Computed values

When Zn₄O₃S in #121 is calculated with HSE06, the average electron effective mass is 0.21 m0.
When Sr₂RuAlO₆ in #225 (+1% biaxial strain in the (001) plane) is calculated with PBEsol (remark: not the ground state), the mean atomic volume is 11 Å³ per atom.
We ran AM05 on Zr₂Au₄Mg₃ in #12 (on the lattice of Zr2Au4Zn3) and found that its average DOS within approximately ±0.2 eV of the Fermi level is 0.533 states/eV per atom.
When Fe₂Mn in #12 (+3% uniaxial strain along [010]) is calculated with PET-OMat-S (machine-learned potential), the mean atomic volume is 11 Å³ per atom.
We ran PBEsol on Ag2BiGaSe4 in C2/m and found that its calculated electronic band gap is 0.0 eV.
We ran AM05 on Mo2S2SeTe in P21/m (remark: doubtful: it includes the strain energy of another functional's geometry) and found that its formation energy is -0.7 eV/atom.
We ran rVV10 on VOI in P2/c and found that its formation energy is -1.6 eV/atom.
We ran HISS on Cu2SnTe3 in Imm2 (+0.5% biaxial strain in the (010) plane) and found that its mean atomic volume is 29 Å³ per atom.
We ran r²SCAN on Co₅NiSe₈ in #216 and found that its average DOS within approximately ±0.4 eV of the Fermi level is 0.613 states/eV per atom.
When C₄H₁₀O in #1 (at 3 GPa) is calculated with rVV10, the mean atomic volume is 6 Å³ per atom. When C4H10O (P1) at ambient pressure is measured, the volume is 7.99 Å³/atom (110 K, diffraction).
We ran r²SCAN on InB3P3As in Cm (+1% biaxial strain in the (001) plane) and found that its E(ε) − E(0) is 1.960 meV/atom and its mean in-plane normal stress in the tension-positive convention is 2.145 GPa.
We ran HSE06 on Cu4ZnCdSn2S8 in C2 (+2% biaxial strain in the (001) plane) and found that its calculated electronic band gap is 1.3 eV.
We ran SevenNet-l3i5 (machine-learned potential) on CaRhBr₆ in #148 and found that its GH is 8.99 GPa, its VRH Young's modulus is 23.73 GPa, its elastic stiffness c11 is 32.92 GPa, its elastic stiffness c12 is 13.17 GPa, its elastic stiffness c13 is 17.89 GPa and its elastic stiffness c33 is 34.67 GPa.
We ran PBEsol on MgLa2CoC in P4/mmm and found that its formation energy is -0.1 eV/atom.
When Ti₂NbCo₃ in #38 is calculated with PBEsol, the formation energy is 0.1 eV/atom.
When FeIr2 in Fmmm is calculated with PBEsol+DMFT, the calculated electronic band gap is 0.0 eV.